Computed values

Within MN15, Ca₃Cu₂Zn₂P₄ (No. 164) is found to have a calculated smallest direct gap of 2.759 eV. Within PBE0-1/3, zinc-blende InP (F-43m) (+1.2% shear strain between [110] and [001]) is found to have a calculated smallest direct gap of 2.486 eV. Experiment gives unstrained InP (cubic (-43m), F-43m) a band gap of 1.35 eV. Within HSE06, Ba₂Zn₂Sb₂O (No. 194) is found to have a calculated smallest direct gap of 1.347 eV. Within SCAN+rVV10, InAl₄N₅ (No. 166) (at a pressure of 8 GPa) is found to have a calculated smallest direct gap of 4.060 eV. When Al0.8In0.2N (alloy, P63mc) is measured, the band gap is 4.44 eV (film, in the basal plane, 300 K, spectroscopic ellipsometry).